Simulation summary

In the lab, SnCl2 (Pnma) shows a volume of 26.49 Å³/atom (diffraction). stannous chloride (space group P4/nmm, No. 129) was studied in HSE06+D3, where its volume equals 24.3 Å^3/atom.

HgCdGeS<sub>4</sub> (space group I-4, No. 82) was studied in r²SCAN+rVV10, where its total magnetic moment per atom equals 0.00 Bohr magnetons per atom.

Within r2SCAN meta-GGA, CdSc<sub>2</sub>O<sub>4</sub> (space group Fd-3m, No. 227) is found to have a low-frequency dielectric constant of 15.3.

CaAlB<sub>3</sub>O<sub>7</sub> (space group Cmme, No. 67) was studied in r2SCAN meta-GGA, where its theoretical E<sub>g</sub> equals 5.94 eV.

platinum digermanide(010) (space group Pnnm, No. 58) was studied in r²SCAN+rVV10, where its work function Φ equals 4.71 eV.

LiSi<sub>8</sub>BO<sub>18</sub> (space group P1, No. 1) was studied in DD-r²SCANH, where its theoretical E<sub>g</sub> equals 10.18 eV.

Within DFT (PBEsol), CoSi<sub>2</sub>-contacted silicon with a type-B interface and 1/3 B occupancy of plane 0 at a doping level of 2×10²⁰/cm³ is found to have a work of separation per unit area of 3.22 J m⁻² and a penetration of E<sub>F</sub> into the bands of the slab of 0.00 eV.

Within DFT (PBE), LiLa2Ir3 (space group P63/mmc) is found to have a total magnetic moment per atom of 0.00 Bohr magnetons per atom.

Within HSE06 hybrid DFT, Ga2UO6 (space group P-31m) is found to have a theoretical direct gap E<sub>g</sub>^dir of 3.30 eV.

Within PBE against the same structure, LaNiIn (space group P-62m) (compare: structure) is found to have a PBE energy above the lower-lying structure in the trial's report of 18 meV atom⁻¹.

HCC–Si(NH)–Si–H dimers at −1% strain was studied in VASP (PBE, half hole), where its N 1s CLS equals -1.50 eV, its Si 2p binding energy shift of the left atom equals 0.68 eV and its ΔE<sub>B</sub>(Si 2p) of the right atom equals 0.04 eV.

Within r2SCAN meta-GGA, PdInSn (space group F-43m, No. 216) is found to have a heat of formation of -0.44 eV atom⁻¹.

Within r²SCAN+rVV10, Tl<sub>2</sub>AlTeI<sub>3</sub> (space group P2<sub>1</sub>, No. 4) is found to have a volume of 39.1 Å^3/atom.

Zn3BN3 (space group P63/mmc) was studied in r²SCAN+rVV10, where its density equals 5.13 g/cc and its cohesive energy per atom equals 4.04 eV atom⁻¹.

Within r2SCAN meta-GGA, Li<sub>4</sub>SiTe<sub>2</sub>S<sub>2</sub> (space group Pnma, No. 62) is found to have a total magnetic moment per atom of 0.00 Bohr magnetons per atom.

LaNi<sub>2</sub>As<sub>2</sub> (space group I4/mmm, No. 139) was studied in r2SCAN meta-GGA, where its heat of formation equals -0.90 eV atom⁻¹.

The (111) surface of Y2AlGe (space group Amm2) was studied in DFT (PBE), where its surface energy σ equals 1.09 J m⁻².

Within HSE (33% exact exchange) with PBEsol spin-orbit shift, GaAs grown in a hydrogen ambient (10^−1 bar, 550 °C, anion share 0.55) with Be at a doping level of 10^18.2 cm⁻³ and given a post-growth anneal at 400 °C is found to have an acceptor energy level of 0.0205 eV.

baddeleyite-type niobium oxynitride (space group P2<sub>1</sub>/c, No. 14) was studied in r²SCAN+D4, where its heat of formation equals -2.06 eV atom⁻¹.

CaMgS<sub>2</sub> (space group Fd-3m, No. 227) was studied in r2SCAN meta-GGA, where its theoretical direct gap E<sub>g</sub>^dir equals 3.15 eV.

Within VASP (PBEsol), Au Σ5(310) GB + Hf is found to have an interfacial energy of the grain boundary of 0.285 J m⁻², a work of separation per unit area of 2.08 J m⁻², a segregation energy of the most weakly bound solute of -0.421 eV and a grain boundary excess volume per unit area of 1.12 angstrom.

WSe<sub>2</sub>:Ta ([Ta] = 10^20.6 cm⁻³, growth temperature 950 °C, anion share 0.9) was studied in our DFT code (r²SCAN) (remark: in holes, at the solubility limit), where its doping limit in cm⁻³ (log10) equals 20.67.

Within DFT (PBE), Ca<sub>5</sub>Au<sub>3</sub> (space group I4/mcm, No. 140) is found to have a total magnetic moment per atom of 0.00 Bohr magnetons per atom.

Within r²SCAN+rVV10, Ag<sub>2</sub>HfCl<sub>6</sub> (space group P-31m, No. 162) is found to have a total magnetic moment per atom of 0.00 Bohr magnetons per atom.

Sr2InTaO6 (space group P21/c) was studied in r2SCAN meta-GGA, where its heat of formation equals -2.98 eV atom⁻¹.

SnSe, doped with 10^19.3 cm⁻³ Tl, grown at 490 °C with anion share 1 was studied in VASP (PBEsol), where its base-10 logarithm of the hole concentration per cm³ equals 20.10, its acceptor energy level equals 0.00121 eV, its log10 of the compensating charge concentration in cm⁻³ equals 13.38 and its dopant supersaturation equals -0.524 eV.

TiC-gated GaN with a 10-monolayer nitride barrier (layer sequence 9×Al, 1×Ga) and In in channel monolayer 4 at strain ε = +0.3% was studied in our DFT code (PBE) (remark: planes in order from the GaN), where its 2DEG density equals 7.44 10¹²/cm², its average Φ<sub>B</sub> equals 2.30 eV, its smallest out-of-plane buckling of a nitride atomic layer equals 0.58 angstrom, its depth of the two-dimensional electron gas equals 8.06 angstrom and its subband spacing equals 0.952 eV.

Si: silicon with 1 C, 1 F and 1 H added, and 3 Si removed, in charge state −1, structure 117fd5 was studied in our DFT code (PBEsol), where its net change in energy since the start equals -2.73 eV.

Within Quantum ESPRESSO (PBE), 10 µm thick 2H-C with a doping concentration of 2×10¹⁵ cm⁻³ (remark: an upper limit) is found to have a base-10 logarithm of the tunnel current density at breakdown of -20 A/cm².

Within VASP (PBEsol with hybrid band edges), BAs, doped with 10^18.55 cm⁻³ Be, grown at 900 °C with anion share 1 (remark: an upper limit) is found to have a log10 of the compensating charge concentration in cm⁻³ of 12.

Zr6CI12 (space group R-3) was studied in r²SCAN+rVV10, where its heat of formation equals -1.11 eV atom⁻¹.

Within r²SCAN+rVV10, SrAlH<sub>4</sub>I (space group P-1, No. 2) is found to have a heat of formation of -0.61 eV atom⁻¹.